Calculated properties

In$_2$PAs (Cm, No. 8) by GFN1-xTB (tight binding) → volume 27.2 Å³/atom
InGaSeTe (P-6m2, No. 187) by PBE+D3(BJ) (remark: doubtful: the gap is so narrow that the bands may be inverted) → mean electron effective mass 0.05 m_e
Ru5NiGe3Si3 (Imm2), +0.8% uniaxial strain along [010] by DFT (r2SCAN) → density of states within about 0.4 eV of the Fermi level 0.398 states/eV per atom, energy relative to the unstrained cell 0.405 meV/atom, uniaxial stress, positive in tension 1.390 GPa
GeSb$_2$Se$_4$ (R3m, No. 160) by DFT (LDA) (remark: doubtful: the gap is so narrow that the bands may be inverted) → mean electron effective mass 0.17 m_e
Gd$_3$Hg$_6$Ge$_5$ (Pmmn, No. 59) by PBE+U → formation energy -0.21 eV/atom
SnGe (Pmma), +0.75% shear strain between [100] and [010] by PET-OMAD-S (machine-learned potential) → lowest optical phonon at the zone centre (negative if imaginary) 47.27 cm⁻¹
HfSnGeSiO$_8$ (P2, No. 3) by MACE-MPA-0 (machine-learned potential) → volume 10.3 Å³/atom
TiNbSi$_4$ (Pmma, No. 51), biaxial ε$_∥$ = -1.5%, (001) plane by PET-OMat-S (machine-learned potential) → energy relative to the unstrained cell 6.812 meV/atom, mean in-plane stress, positive in tension -5.040 GPa
TiAg (Pm-3m, No. 221) by DFT-PBE → density of states within about 0.2 eV of the Fermi level 0.898 states/eV per atom, mean Fermi velocity 3.014 10⁵ m/s, spin polarisation near the Fermi level 6.01 %, largest spin moment on one atom 0.613 μB
Pb$_2$CGe (R3m, No. 160) by PET-OMAD-S (machine-learned potential) → shear modulus (Hill average) 18.51 GPa, Young's modulus (Hill average) 49.51 GPa, elastic constant C11 71.10 GPa, elastic constant C12 36.93 GPa, elastic constant C13 38.42 GPa, elastic constant C33 90.04 GPa
Nb2SnO6 (P-3m1) by DFT-PBEsol → volume 11.3 Å³/atom; vs expt.: Nb2SnO6 (C2/c): volume = 12.87 Å³/atom (diffraction)
NaNbS$_2$ (P6$_3$/mmc, No. 194), biaxial ε$_∥$ = -1.2%, (10-10) plane by DFT-PBE → volume 17.7 Å³/atom; vs expt.: unstrained NaNbS2 (P63/mmc): volume = 17.81 Å³/atom (diffraction)
VWO$_4$ (I-4m2, No. 119) by rev-vdW-DF2 → volume 10.4 Å³/atom
rock-salt NaBr (Fm-3m), at 6 GPa by DFT-PBE → mean electron effective mass 0.30 m_e
MgCdO$_2$ (P3m1, No. 156), same cell size and shape as MgZnO$_2$ by AM05 → elastic constant C11 200.2 GPa, elastic constant C12 204.8 GPa, elastic constant C13 209.3 GPa, elastic constant C33 192.8 GPa, elastic constant C44 9.74 GPa
MgSiO$_3$ (Imm2, No. 44), Imm2 before geometry optimization by SevenNet-0 (machine-learned potential) → lowest optical phonon at the zone centre (negative if imaginary) 169.1 cm⁻¹
In$_5$N$_2$P$_3$ (Imm2, No. 44), -0.75% strain applied along the [100] axis by vdW-DF-cx → volume 21.5 Å³/atom
Zn$_3$Al$_2$SnO$_8$ (Cm, No. 8) by HSE03 → calculated band gap 3.35 eV
Ba$_2$ZrTiO$_6$ (Amm2, No. 38) by rigid-ion Morse (force field) (remark: doubtful; without LO-TO splitting) → highest zone-center phonon frequency 880 cm-1
HfZrSe$_3$Te (P3m1, No. 156), biaxial ε$_∥$ = +0.5%, (0001) plane by rev-vdW-DF2 → volume 26.5 Å³/atom
TiTaC$_2$ (P2/m, No. 10), +0.75% strain applied along the [001] axis by DFT (r2SCAN) → longest distance from Ti to its first shell of neighbours 2.228 Å, mean transverse strain -0.162 %
In$_2$O (Pn-3m, No. 224), P = 2 GPa by PBE+D3(BJ) → density of states within about 0.2 eV of the Fermi level 0.510 states/eV per atom
TaNbIr$_2$ (P4/mmm, No. 123), biaxial ε$_∥$ = +1.6%, (001) plane by MACE-MPA-0 (machine-learned potential) → volume 16.5 Å³/atom
rhombohedral perovskite CsGeI$_3$ by PBE+D3 → volume 43.4 Å³/atom; vs expt.: volume = 42.79 Å³/atom (293 K, diffraction)